DFT results

crystal, symmetry, system, method, remark, result, experimental value
ordered CuAl0.5Ga0.5O2, P-3m1, -, PBE+U, -, calculated direct band gap 2.669 eV, -
ordered WSe0.25S1.75, R3m, "(0001) biaxial strain, ε = -1%", PBE+D3(BJ), -, lowest ω_opt(Γ) (< 0 if imaginary) 129.0 cm^-1; ⟨ε∞⟩ 11.86, -
GeScInSe4, I-4m2, -, revPBE, doubtful, N(E) within ~0.2 eV of EF 0.280 states/eV per atom, -
WMoTe4, -, "sheet, +2% biaxial strain in its plane", GGA-PBE, doubtful, N(E) within ~0.2 eV of EF 0.169 states/eV per atom, -
HCdOCl, P6_3mc, -, GGA-PBEsol, -, calculated band-gap energy 2.42 eV, -
InScO3, R3, -, MACE-MPA-0 (machine-learned potential), -, volume per atom 13.3 Å³ per atom, -
Zr2Ir3Pt3B2 (zirconium iridium platinum boride), P4mm, -, GGA-PBE, -, mass density 15.02 g/cc; mean nearest-neighbour (NN) spacing 2.234 angstrom; lattice constant a 3.972 angstrom; lattice parameter c 9.571 angstrom; mean first-shell distance at the Zr site 3.001 angstrom, -
SnSi5C6, P3m1, "(0001) biaxial strain, ε = -0.8%", GGA-PBE, -, volume per atom 11.3 Å³ per atom, -
Ge2SiN4, Cc, "-4.5% biaxial strain in (010), no Poisson relaxation", GGA-PBEsol, -, mean nearest-neighbour (NN) spacing 1.751 angstrom; shortest Si–X distance (X in the first shell) 1.712 angstrom; largest Si–ligand distance in the first coordination shell 1.736 angstrom, -
ordered Sc0.5Ga0.5BN2, P-42m, uniaxially strained by +1.6% along [110], SCAN, -, volume per atom 9.1 Å³ per atom, -
BiSb (bismuth antimonide), R3m, -, r²SCAN, -, volume per atom 34.1 Å³ per atom, -
CaMg2Sb2 (calcium magnesium antimonide), P-3m1, "uniaxial [1-100] strain of +2.4%, laterally clamped", GLLB-SC, doubtful: the result may have an error that comes from the set-up or the analysis, CBM effective mass 0.32 m0, -
TiAgPt2 intermetallic, P4/mmm, -, GGA-PBEsol, -, Drude ħω_p (c-axis component) 4.346 eV; direction-averaged ρλ 10.91 10⁻¹⁶ Ω m²; ρλ perpendicular to the c-axis 13.72 10⁻¹⁶ Ω m²; ρλ product along [001] 7.733 10⁻¹⁶ Ω m², -
PdNiSi2 (palladium nickel silicide), Pmc2_1, uniaxially strained by -1.6% along [100], GGA-PBE, -, N(E) within ~0.2 eV of EF 0.284 states/eV per atom, -
Fe8Co7Ni intermetallic, P4/mmm, "(001) biaxial strain, ε = +0.5%", GGA-PBE, -, lattice strain Δd/d0 of the (001) planes -0.609 %, -
ordered Cd0.5Hg0.5S, P3m1, uniaxially strained by -2% along [0001], HSE06@PBE, -, calculated band-gap energy 1.18 eV, -
Mo3Al, Pm-3n, on the lattice of V3Al, GGA-PBEsol, -, N(E) within ~0.2 eV of EF 0.325 states/eV per atom, -
KFe2BiAs (potassium iron bismuth arsenide), I4mm, "+2.25% biaxial strain in (100), no Poisson relaxation", WC, -, total magnetic moment per atom 0.81 μB per atom, -
Tl2NCl, Pmn21, -, SCAN, doubtful: it includes the strain energy of another functional's geometry, E_form 0.03 eV atom⁻¹, -
rhombohedral KNbO3, R3m, -, rSCAN, -, volume per atom 13.2 Å³ per atom, KNbO3 (P4mm): volume = 12.98 Å³/atom (diffraction)
ordered Sn0.5Ge0.5Sb2Te4, R-3m, uniaxially strained by -0.8% along [11-20], rVV10, -, volume per atom 33.2 Å³ per atom, -
NiAgAl3 intermetallic, P3m1, "(0001) biaxial strain, ε = +3.6%", GGA-PBE, -, lattice constant a 4.376 angstrom; lattice parameter c 15.23 angstrom; mass density 4.882 g/cc; mean nearest-neighbour (NN) spacing 2.473 angstrom; shortest Al–X distance (X in the first shell) 2.349 angstrom; largest Al–ligand distance in the first coordination shell 3.015 angstrom, -
B1 NaCl, -, -, GGA-PBE, -, directional harmonic mean hole mass ⟨1/mh*⟩⁻¹ 1.367 m0, -
RbCuFeF6 (rubidium copper iron fluoride), C2/c, -, PBE+U, -, largest atomic spin magnetic moment 4.390 μB, -
Ti2NbVS8 (titanium niobium vanadium sulfide), Pmmm, "[010], [100] shear strain component = +1.5%", AM05, -, calculated band-gap energy 0.00 eV, -
Ta3TiC4 (tantalum titanium carbide), C2/m, -, GGA-PBE, -, average nearest-neighbor distance at the 6-coordinate Ti site 2.210 angstrom, -
NaLiMn3O6 (sodium lithium manganese oxide), C2, uniaxially strained by +1% along [100], GGA-PBEsol, -, total magnetic moment per atom 0.45 μB per atom, -
B5P3As2, R3m, +3% biaxial strain in the (0001) plane, GFN1-xTB (tight binding), -, volume per atom 13.0 Å³ per atom, -
PdSi (palladium silicide), Pnma, lattice parameters set to NiSi values, revTPSS, -, calculated band-gap energy 0.00 eV, "unstrained PdSi (B31, Pnma): band gap = 0 eV (a metal, no gap)"
YFe3 intermetallic, R-3m, uniaxially strained by +0.75% along [0001], CHGNet 0.3.0 (machine-learned potential), -, volume per atom 15.4 Å³ per atom, -
SnSSe, -, "atomically thin sheet, +1.2% uniaxial strain along the shortest lattice vector", optB88-vdW, doubtful, E_vac − E_CBM 6.06 eV, -
LiAlTi2O6 (lithium aluminum titanium oxide), Pmm2, 9 GPa, rigid-ion Morse (force field), -, volume per atom 10.1 Å³ per atom, -